Computed values

rock-salt PbSe in Fm-3m, -1% biaxial strain in the (001) plane | DFT-PBEsol | mean atomic volume: 28.5 Å³/atom [lab value: unstrained PbSe (Fm-3m): volume 28.67 Å³/atom (298 K, diffraction)]
BiCuF4 in R-3m, at p = 2.5 GPa | DFT-PBE | mean atomic volume: 14.3 Å³/atom
In8Te2Se3S3 in Pm | PBE+D3(BJ) | mean atomic volume: 29.5 Å³/atom
Mn6TiGe6 in P6/mmm | DFT-PBE | mean atomic volume: 14.0 Å³/atom